Simulation summary

DFT-PBE gives the Ti2GaSeS2(100) surface (C2) (film thickness 14.1 Å) a calculated band gap Eg of 0.0 eV. HSE06@PBE predicts that a sheet of beta-indium monoselenide (P63/mmc) (1-layer-thick film) has a calculated band gap Eg of 2.3 eV. When bulk InSe (P63/mmc) is measured, the band gap is 1.28 eV. DFT-PBE predicts that ordered Al0.25In0.25Ga0.5Sb (Pm) has a calculated band gap Eg of 0.0 eV. DFT-PBE predicts that NbWGe2Si2 (Cm) has a calculated band gap Eg of 0.0 eV. HSEsol gives cubic perovskite STO a calculated band gap Eg of 3.3 eV. Measurements on SrTiO3 (Pm-3m) find a band gap of 3.1 eV (perovskite, indirect). HSE06@PBE predicts that the GaAlO3(0001) surface (R-3) (film thickness 17.9 Å) has a calculated band gap Eg of 5.3 eV. As measured, GaAlO3 (alloy, R-3c) has a band gap of 6.45 eV (film, XPS energy-loss onset). DFT-HSE06 gives Li2Sr6SbAsO12 (R-3) a calculated band gap Eg of 4.9 eV. DFT-HSE06 predicts that ordered Sn0.75Si0.25 (Fmm2) has a calculated band gap Eg of 0.2 eV. PBE0@PBE predicts that the (11-20) surface of CaCN2 (R-3m) (3.7 Å film) has a calculated band gap Eg of 5.3 eV. PBE+D3(BJ) gives the ordered In0.25Ga0.25Al0.5N(010) surface (Cm) (film thickness 6.4 Å) a calculated band gap Eg of 1.7 eV. DFT-r2SCAN predicts that the fluorite-type scandium dihydride(110) surface (film thickness 5.0 Å) has a calculated band gap Eg of 0.0 eV. PW91 gives the CuPt-ordered InP0.5As0.5(11-20) surface (film thickness 4.2 Å) a calculated band gap Eg of 1.7 eV. HSE06@PBE predicts that the α-silver gallium oxide(11-20) surface (R-3m) (film thickness 4.5 Å) has a calculated band gap Eg of 2.1 eV. Measurements on bulk AgGaO2 (3-layer polytype, R-3m) find a band gap of 2.5 eV (powder, diffuse reflectance). DFT-HSE06 predicts that lead(II) telluride (P63/mmc) has a calculated band gap Eg of 0.4 eV. Experimentally, PbTe (phase not stated) has a band gap of 0.31 eV (300 K, at L point). DFT-PBEsol predicts that the (010) surface of In3AsSb2 (Imm2) (20.3 Å film) (remark: doubtful: the gap is so narrow that the bands may be crossed or inverted) has a calculated band gap Eg of 0.1 eV. DFT-PBEsol predicts that the ordered PbS0.5Se0.5(11-20) surface (R-3m) (film thickness 4.2 Å) has a calculated band gap Eg of 1.6 eV. In experiments on bulk PbS0.5Se0.5 (alloy, Fm-3m), the band gap is 0.33 eV (300 K). DFT-HSE06 predicts that rocksalt sodium bromide has a calculated band gap Eg of 5.3 eV. In experiments on NaBr (Fm-3m), the band gap is 7.1 eV. DFT-HSE06 predicts that the hexagonal diamond silicon(0001) surface (P63/mmc) (H-passivated thin film, t = 15.9 Å) has a calculated band gap Eg of 1.3 eV. In experiments on bulk Si (4-layer polytype, P63/mmc), the band gap is 1.2 eV (optical transmission). HSE06@PBE predicts that Al2Cl3F3 (Fmmm) has a calculated band gap Eg of 3.8 eV. HSE06@PBE gives the (001) surface of CaMgO4 (P21/c) (7.7 Å film) a calculated band gap Eg of 4.9 eV. HSE06+D3(BJ) predicts that the (10-10) surface of wurtzite CdSe (P63mc) (11.4 Å film) has a calculated band gap Eg of 2.0 eV. Measurements on bulk CdSe (P63mc) find a band gap of 1.7 eV (bulk). DFT-PBEsol predicts that the MoFeCuMg(110) surface (P4mm) (film thickness 5.6 Å) has a calculated band gap Eg of 0.0 eV. DFT-r2SCAN predicts that lithium indium oxide (I41/amd) has a calculated band gap Eg of 2.6 eV. In experiments on it, the optical gap is 4.0 eV (from a Tauc plot, at an unstated temperature, by diffuse reflectance, on a powder). DFT (LDA) gives a sheet of ordered W0.5Mo0.5STe (Cm) (2 ML) a calculated band gap Eg of 1.1 eV. DFT-PBEsol gives the FeCoPt(11-20) surface (P3m1) (film thickness 5.3 Å) a calculated band gap Eg of 0.0 eV. revPBE predicts that the BeZnSnGeP4(100) surface (I-4) (film thickness 5.4 Å) has a calculated band gap Eg of 0.0 eV. DFT-PBEsol gives the (001) surface of Y5Ru2 (C2/c) (3.6 Å film) a calculated band gap Eg of 0.0 eV. DFT (LDA) gives the CsCl-type VFe(110) surface (film thickness 8.0 Å) a calculated band gap Eg of 0.0 eV. DFT-HSE06 gives the cubic boron phosphide(110) surface (film thickness 9.6 Å) a calculated band gap Eg of 1.2 eV. In the lab, bulk BP (zinc blende, F-43m) shows a band gap of 2.0 eV. DFT-PBEsol gives the fcc lanthanum trihydride(110) surface (film thickness 11.7 Å) a calculated band gap Eg of 0.6 eV. In experiments on bulk LaH3 (Fm-3m), the optical gap is 1.87 eV. PBE0@PBE gives ordered In0.5Ga1.5O3 (R3) a calculated band gap Eg of 4.2 eV. When In0.5Ga1.5O3 (alloy) is measured, the band gap is 4.55 eV (PLD film). DFT-PBEsol gives Cu2GaAl2 (P3m1) a calculated band gap Eg of 0.0 eV.